ordered Ge0.5Si0.5O2 (space group P21, no. 4), V_O⁰ (site 1 of 4), 24-atom supercell, referenced to the pure elements by SevenNet-0 (machine-learned potential) → ΔEf 5.19 eV
ordered ZnS0.6Se0.4 (space group R3m, no. 160) by PBE+D3 (remark: doubtful: it includes the strain energy of another functional's geometry) → formation enthalpy -0.71 eV per atom
Zn7Hg2S3Te6 (space group Cm, no. 8) by Stillinger-Weber (force field) → transverse elastic wave velocity in the polycrystal 2.079 km/s, θD from the mean sound velocity 233.0 K
AgO (space group P42/mmc, no. 131), H_i⁰, 32-site supercell, μ_O at the O-rich limit by PBEsol → ΔEf 1.65 eV
2H-SnS2 (space group P-3m1, no. 164) by LDA → theoretical widest band gap in the vicinity of the Fermi level 1.385 eV, theoretical occupied-unoccupied gap 1.385 eV [measured: band gap 2.25 eV (2H polytype, hexagonal layered, single crystal, 300 K, FTIR optical absorption)]
rock-salt InP (space group Fm-3m, no. 225), (110) slab, slab thickness = 7.7 Å by revPBE → work function φ 4.68 eV [measured: InP (F-43m): work function 4.65 eV ((110) face)]
Ge3Si4 (space group P1, no. 1) by HSE06@PBE → theoretical widest band gap in the vicinity of the Fermi level 1.060 eV, theoretical occupied-unoccupied gap 1.060 eV
ordered KCl0.75Br0.25 (space group R-3m, no. 166), S_Br, site fraction 1/4 by r²SCAN+D3(BJ)-ATM → total spin magnetic moment of the cell 1 μ_B, maximum site-projected spin moment 0.784 μ_B
CdHgZnSe3 (space group P3m1, no. 156) by PW91 (remark: doubtful: the gap is so narrow that the bands may be crossed or inverted) → theoretical minimum direct band gap 0.052 eV
CuAu-type NaBi, (101) slab, slab thickness = 8.5 Å by LDA+SOC (remark: doubtful: it includes the strain energy of another functional's geometry) → specific surface energy 0.36 J m-2
TaNb5C2N4 (space group P1, no. 1), V_Nb⁰ (site 5 of 5), 24-atom host supercell by PBEsol → average outward displacement of the defect's nearest neighbors 0.069 angstrom, maximum change in position of a host atom 0.120 angstrom
HfN (space group I4/mmm, no. 139) by RPBE → mean atomic volume 12.0 A^3/atom [measured: HfN (Fm-3m): volume 11.53 Å³/atom (diffraction)]
La4BiSb3 (space group Pm-3m, no. 221), V_La⁰ (next to 2 Bi and 4 Sb), 32-atom supercell, referenced to the pure elements by PBEsol+D3 (remark: doubtful: it includes the strain energy of another functional's geometry) → ΔEf 5.69 eV
MgGeN2 (space group P3m1), (11-20) surface, 8.0 Å film by PBEsol → electron affinity 4.10 eV
Ti2CrMo3N6 (space group P-31m, no. 162) by AM05 → theoretical band gap 0.00 eV
NaCuSe (space group P4/nmm, no. 129), V_Se⁰, 24-atom host supercell by PBEsol → average outward displacement of the defect's nearest neighbors -0.349 angstrom, maximum change in position of a host atom 1.162 angstrom
WSSe (space group P-3m1, no. 164), nanosheet, 5-layer-thick film by PBE0@PBE (remark: doubtful) → electron affinity 3.09 eV
TaNi3 (space group Pmmn), (100) surface, 10.6 Å film by PBEsol → work function φ 5.05 eV
ordered GeSe0.75Te0.25 (space group Cmc21, no. 36), nanosheet, layer count 1 by LAK (remark: doubtful: it includes the strain energy of another functional's geometry) → formation enthalpy 0.01 eV per atom
TiTaCN (space group R3m, no. 160), C_i⁰, 28-atom host supercell by r²SCAN+SOC → near-Fermi-level density of states (DOS, window half-width ≈ 0.4 eV) 0.327 states/eV per atom
GeSiCSn (space group P3m1, no. 156), (11-20) slab, slab thickness = 7.5 Å by PBE+D3(BJ) → electron affinity 4.38 eV
TiMoC (space group P3m1) by PBEsol → near-Fermi-level density of states (DOS, window half-width ≈ 0.4 eV) 0.613 states/eV per atom
KLiTaNbO6 (space group R3, no. 146) by RPBE (remark: doubtful: it includes the strain energy of another functional's geometry) → enthalpy of mixing ΔH_mix from the R3 end members KLiTa2O6 and KLiNb2O6 6.950 meV atom⁻¹
PtSeTe (space group P3m1), (11-20) surface, 9.8 Å film by PW91 → work function φ 4.68 eV